First-principles data

At the HSE06@PBE level, CaCd$_2$P$_2$ (No. 164) shows a calculated band gap of 1.7 eV. Measurements on it find a band gap of 1.58 eV (powder, photoluminescence).

At the HSE06 level, RuTe5 (Cmmm) shows a calculated band gap of 0.0 eV.